Computed values

Formula	Symmetry	Case	measured	Method	Remark	Result
MoNbW	No. 42	biaxially strained by +3.6% in the (001) plane	-	GGA-PBE	-	mean density of states in a window of roughly ±0.2 eV centred on E$_{F}$ 0.512 states/eV per atom; mean magnitude of the group velocity on the Fermi surface 7.562 10⁵ m/s
Cu$_{3}$Ni$_{3}$Sn$_{2}$	No. 160	-	-	revTPSS	-	mean density of states in a window of roughly ±0.2 eV centred on E$_{F}$ 0.454 states/eV per atom
fluorite-type lutetium dihydride	No. 225	-	-	GGA-PBEsol	-	mean density of states in a window of roughly ±0.2 eV centred on E$_{F}$ 0.192 states/eV per atom; mean magnitude of the group velocity on the Fermi surface 7.191 10⁵ m/s
fluorite-type germanium oxide	-	-	-	MS2	doubtful	mean density of states in a window of roughly ±0.2 eV centred on E$_{F}$ 0.041 states/eV per atom
LiPdPt$_{6}$	No. 123	-	-	vdW-DF-cx	-	mean density of states in a window of roughly ±0.2 eV centred on E$_{F}$ 1.072 states/eV per atom
MoNTi	No. 119	+2% uniaxial deformation along [001]	-	LDA	-	mean density of states in a window of roughly ±0.2 eV centred on E$_{F}$ 0.535 states/eV per atom; energy difference ΔE with respect to the unstrained lattice 3.478 meV atom⁻¹; uniaxial stress σ (positive in tension) 4.612 GPa
Zr4InAlN2	P-6m2	-	-	GGA-PBE	-	mean density of states in a window of roughly ±0.2 eV centred on E$_{F}$ 0.375 states/eV per atom
InMgRuZr	No. 99	+3% uniaxial deformation along [110]	-	GGA-PBEsol	-	mean density of states in a window of roughly ±0.2 eV centred on E$_{F}$ 0.471 states/eV per atom; mean magnitude of the group velocity on the Fermi surface 4.365 10⁵ m/s; energy difference ΔE with respect to the unstrained lattice 6.283 meV atom⁻¹; uniaxial stress σ (positive in tension) 3.648 GPa
NiPdAs	P-62m	-	-	MS2	-	mean density of states in a window of roughly ±0.2 eV centred on E$_{F}$ 0.681 states/eV per atom
CuS	P42/mmc	+1% uniaxial strain along [110]	-	GGA-PBEsol	-	mean density of states in a window of roughly ±0.2 eV centred on E$_{F}$ 0.393 states/eV per atom; mean magnitude of the group velocity on the Fermi surface 6.234 10⁵ m/s
CoMn$_{2}$Pt	No. 123	in the unit cell of Mn$_{2}$CoNi	-	r²SCAN	-	mean density of states in a window of roughly ±0.2 eV centred on E$_{F}$ 0.361 states/eV per atom; mean magnitude of the group velocity on the Fermi surface 4.158 10⁵ m/s; electron spin polarization in an energy window around E$_{F}$ 92.51 %; maximum site-projected spin moment 3.527 Bohr magnetons
HfTa2C3	P-3m1	-3.6% biaxial strain in the (0001) plane	-	AM05	-	mean density of states in a window of roughly ±0.2 eV centred on E$_{F}$ 0.275 states/eV per atom; energy difference ΔE with respect to the unstrained lattice 59.82 meV atom⁻¹; average in-plane stress (tensile positive) -24.60 GPa
Mn$_{2}$O$_{5}$Sr$_{2}$	No. 123	NSP calculation	-	LDA	-	mean density of states in a window of roughly ±0.2 eV centred on E$_{F}$ 0.830 states/eV per atom; total energy relative to the ferromagnetically initialized calculation 431.4 meV per Mn atom
SnTa	No. 194	-	-	SCAN	-	mean density of states in a window of roughly ±0.2 eV centred on E$_{F}$ 1.109 states/eV per atom; mean magnitude of the group velocity on the Fermi surface 3.089 10⁵ m/s
TiNbAl4	Amm2	-	-	GGA-PBE	-	mean density of states in a window of roughly ±0.2 eV centred on E$_{F}$ 0.426 states/eV per atom
PbCuPF	P4/mmm	-	-	LDA (VWN)	-	mean density of states in a window of roughly ±0.2 eV centred on E$_{F}$ 0.232 states/eV per atom; mean magnitude of the group velocity on the Fermi surface 9.492 10⁵ m/s
FeIr$_{2}$Ni	No. 123	-	-	GGA-PBE	not the ground state	mean density of states in a window of roughly ±0.2 eV centred on E$_{F}$ 1.259 states/eV per atom; mean magnitude of the group velocity on the Fermi surface 3.106 10⁵ m/s; maximum site-projected spin moment 2.559 Bohr magnetons; orientationally averaged unscreened plasma frequency 6.383 eV; bare in-plane plasma frequency ω$_{p}$,ab 6.485 eV; unscreened plasma frequency along c 6.174 eV
Ag$_{3}$Bi$_{2}$Sb$_{3}$	No. 6	under 1.5 GPa pressure	-	revTPSS	-	mean density of states in a window of roughly ±0.2 eV centred on E$_{F}$ 0.401 states/eV per atom
T′-Nd2CuO4	I4/mmm	+5.4% shear strain between [100] and [001]	unstrained Nd2CuO4 (I4/mmm): ordered moment = 1.3 μB (for Nd, 0.4 K, neutron diffraction)	GGA-PBE	-	mean density of states in a window of roughly ±0.2 eV centred on E$_{F}$ 1.394 states/eV per atom; electron spin polarization in an energy window around E$_{F}$ 94.12 %; maximum site-projected spin moment 2.737 Bohr magnetons; energy difference ΔE with respect to the unstrained lattice 3.710 meV atom⁻¹; shear stress τ 1.716 GPa
titanium disilicide (TiSi$_{2}$)	No. 225	-	-	GGA-PBE	-	mean density of states in a window of roughly ±0.2 eV centred on E$_{F}$ 1.058 states/eV per atom; mean magnitude of the group velocity on the Fermi surface 3.627 10⁵ m/s; electron spin polarization in an energy window around E$_{F}$ 17.46 %; maximum site-projected spin moment 0.271 Bohr magnetons
SnSi3CGe3	Cm	-1.5% biaxial strain in the (010) plane	-	GGA-PBEsol	-	mean density of states in a window of roughly ±0.2 eV centred on E$_{F}$ 0.177 states/eV per atom; energy difference ΔE with respect to the unstrained lattice 4.308 meV atom⁻¹; average in-plane stress (tensile positive) -2.366 GPa
Ag$_{4}$Al$_{5}$Cu	No. 187	+3.38% shear, axes [11$\bar{2}$0] and [0001]	-	GGA-PBEsol	-	mean density of states in a window of roughly ±0.2 eV centred on E$_{F}$ 0.264 states/eV per atom; energy difference ΔE with respect to the unstrained lattice 2.329 meV atom⁻¹; shear stress τ 1.344 GPa
NbO$_{4}$Ti	No. 115	-	-	GGA-PBEsol	-	mean density of states in a window of roughly ±0.2 eV centred on E$_{F}$ 0.968 states/eV per atom; maximum site-projected spin moment 0.000 Bohr magnetons
SnSTe	-	sheet	-	WC	-	mean density of states in a window of roughly ±0.2 eV centred on E$_{F}$ 0.652 states/eV per atom
MoPtSe$_{4}$	No. 187	-	-	r2SCAN+rVV10	-	mean density of states in a window of roughly ±0.2 eV centred on E$_{F}$ 0.540 states/eV per atom
Hf$_{2}$N$_{5}$Ti$_{2}$Zr	No. 160	biaxially strained by -0.75% in the (0001) plane	-	LDA	-	mean density of states in a window of roughly ±0.2 eV centred on E$_{F}$ 0.336 states/eV per atom; energy difference ΔE with respect to the unstrained lattice 1.926 meV atom⁻¹; average in-plane stress (tensile positive) -3.937 GPa
Cd$_{2}$P$_{2}$Pb	No. 115	-	-	GGA-PBE	-	mean density of states in a window of roughly ±0.2 eV centred on E$_{F}$ 0.444 states/eV per atom; isotropic shear modulus μ (Hill approximation) 12.42 GPa; VRH Young's modulus 34.67 GPa; C$_{11}$ 80.55 GPa; C$_{12}$ 32.73 GPa; C$_{13}$ 44.47 GPa
AlBiNb$_{6}$	No. 200	-	-	GGA-PBEsol	-	mean density of states in a window of roughly ±0.2 eV centred on E$_{F}$ 1.289 states/eV per atom
BaNbSb$_{2}$	No. 139	in the unit cell of BaWSb$_{2}$	-	RPBE	doubtful	mean density of states in a window of roughly ±0.2 eV centred on E$_{F}$ 0.559 states/eV per atom
beta-strontium disilicide	No. 141	biaxially strained by +3% in the (110) plane	-	GGA-PBEsol	-	mean density of states in a window of roughly ±0.2 eV centred on E$_{F}$ 0.331 states/eV per atom
HgGeS2	P-6m2	-	-	rev-vdW-DF2	doubtful: the cell's symmetry or starting geometry may have kept it from a lower structure	mean density of states in a window of roughly ±0.2 eV centred on E$_{F}$ 0.442 states/eV per atom
CsCl-type AuCd	-	biaxially strained by +1.6% in the (001) plane	-	GGA-PBE	-	mean density of states in a window of roughly ±0.2 eV centred on E$_{F}$ 0.253 states/eV per atom; mean magnitude of the group velocity on the Fermi surface 14.81 10⁵ m/s; energy difference ΔE with respect to the unstrained lattice 1.491 meV atom⁻¹; average in-plane stress (tensile positive) 0.362 GPa